- orthorhombic FeCoSi in Pnma, at 10 gigapascals: DFT (PBEsol) magnetic moment 0.18 μ_B/atom
- trigonal VSiC₂ in P3m1, uniaxial strain ∥ [112̄0]: -0.5%: MACE-MPA-0 (machine-learned potential) E_strain 0.199 meV/atom, uniaxial tensile stress (negative in compression) -1.148 GPa
- SrNiBr6 in R-3: AM05 E_f -1.11 eV atom⁻¹
- LuAuO2 in R-3m: r²SCAN+D3(BJ) theoretical band gap 2.71 eV
- orthorhombic PbAg₂GeO₄ in I222, at 16 gigapascals: DFT (PBEsol) theoretical band gap 0.59 eV
- monoclinic S in P2₁/c, at 6 gigapascals: MACE-MPA-0+D3(BJ) (machine-learned potential) atomic volume 20.3 Å^3/atom; vs lab value: S (Fddd) at ambient pressure: volume 25.32 Å³/atom (diffraction)
- wurtzite AlAs in P6₃mc: DFT (PBEsol) (remark: without LO-TO splitting) ω_max(Γ) 357 1/cm; vs lab value: AlAs (zinc blende, F-43m): highest zone-centre phonon 363 cm⁻¹ (Raman)
- rhombohedral CaAgTeBr in R3̄m: r²SCAN+D3(BJ) electron band mass 0.29 m_0
- triclinic C₄H₁₀O in P1, at 6 gigapascals: rVV10 theoretical band gap 6.19 eV
- rhombohedral CsBiCl₆ in R3̄m: hybrid DFT (HSE06) E_f -0.96 eV atom⁻¹
- monoclinic CoPtBr₆ in C2/m, ferromagnetic: hybrid DFT (HSE06) magnetic moment 0.38 μ_B/atom
- orthorhombic In₅N₂Sb₃ in Imm2, uniaxial strain ∥ [010]: +0.8%: DFT (PBEsol) D(E) averaged from about 0.2 eV below to about 0.2 eV above EF 0.261 states/eV per atom, E_strain 0.442 meV/atom, uniaxial tensile stress (negative in compression) 0.836 GPa
- MgGa2Te4 in I422, at 6 GPa: r²SCAN+D3(BJ) theoretical band gap 0.00 eV
- cubic CaSiO₃ perovskite in Pm3̄m, uniaxial strain ∥ [001]: -4.5%: rMGGAC (remark: doubtful) hole conductivity effective mass (directional harmonic mean) 0.933 m_0
- y-Y₂Si₂O₇, (010) in-plane biaxial strain of -1%: DFT (r2SCAN) E_strain 1.657 meV/atom, mean in-plane stress (negative in compression) -1.818 GPa
- hexagonal Hf₄B₂GeZn in P6̄m2: WC D(E) averaged from about 0.2 eV below to about 0.2 eV above EF 0.606 states/eV per atom
- trigonal Mg₂HgMnTe₄ in P3m1: DFT (r2SCAN) (remark: not the ground state) magnetic moment 0.62 μ_B/atom
- monoclinic Cu₄Zn₂SiGeS₈ in C2, uniaxially strained by +3% along [010], zero transverse strain: BEEF-vdW hole conductivity effective mass (directional harmonic mean) 0.748 m_0
- tetragonal MnFe₂PtNi₂ in P4mm: DFT (r2SCAN) (remark: doubtful) D(E) averaged from about 0.4 eV below to about 0.4 eV above EF 0.645 states/eV per atom, maximum site-projected spin moment 3.894 μ_B
- triclinic Hf₃PtSe₈ in P1, (001) in-plane biaxial strain of -2%: SevenNet-l3i5+D3(BJ) (machine-learned potential) atomic volume 22.5 Å^3/atom
- tetragonal Hf₈Pt in I4/mmm: DFT (PBEsol) (remark: without LO-TO splitting) ω_max(Γ) 148 1/cm
- monoclinic RbCo₃O₆ in C2/m, (010) in-plane biaxial strain of -2%: DFT (PBEsol) a 4.741 Å, length of lattice vector b 8.451 Å, c-axis length 6.619 Å, density ρ 4.617 g cm⁻³, average nearest-neighbor distance 1.943 Å, shortest O nearest-neighbour distance 1.846 Å
- TiTa2Mo6 in P-31m: SevenNet-0 (machine-learned potential) (remark: without LO-TO splitting) ω_max(Γ) 231 1/cm
- hexagonal Na₂AgAuS₂ in P6̄m2: DFT (r2SCAN) (remark: doubtful: the cell is unstable against strain in DFT) second-order elastic constant C11 14.62 GPa, second-order elastic constant C12 179.0 GPa, second-order elastic constant C13 17.83 GPa, second-order elastic constant C33 37.08 GPa, second-order elastic constant C44 10.71 GPa
- cubic IrAg₇ in Fm3̄m, at 12 gigapascals: HLE17 D(E) averaged from about 0.2 eV below to about 0.2 eV above EF 0.286 states/eV per atom
- orthorhombic IF₅ in Cmc2₁, at 4 gigapascals: MS1 theoretical band gap 4.81 eV
- rhombohedral Ru₂AgCu₄ in R3m: SevenNet-0 (machine-learned potential) second-order elastic constant C44 15.99 GPa, Hill-averaged Poisson ratio 0.407, longitudinal sound velocity vl (polycrystalline) 3.963 km s⁻¹, S-wave velocity of the polycrystalline material 1.569 km s⁻¹, elastic-constant Debye temperature TD 222.1 K
- rhombohedral Cs₄CdAs₂ in R3̄m: hybrid DFT (HSE06) second-order elastic constant C13 5.71 GPa, second-order elastic constant C33 27.95 GPa, second-order elastic constant C44 3.56 GPa, Hill-averaged Poisson ratio 0.306, longitudinal sound velocity vl (polycrystalline) 2.220 km s⁻¹, S-wave velocity of the polycrystalline material 1.174 km s⁻¹
- tetragonal Cu₂MnHfS₄ in I4̄2m: LC-ωPBE magnetic moment 0.00 μ_B/atom
- tetragonal TiGeO₄ in I4̄m2: hybrid DFT (HSE06) theoretical band gap 4.13 eV
- orthorhombic Ta₆W₅Nb in Immm, (001) in-plane biaxial strain of -1.5%: HISS (remark: doubtful) E_strain 6.173 meV/atom
- monoclinic Sc₂V₂O₇ in C2/m, ferromagnetic: DFT (r2SCAN) E_f -3.23 eV atom⁻¹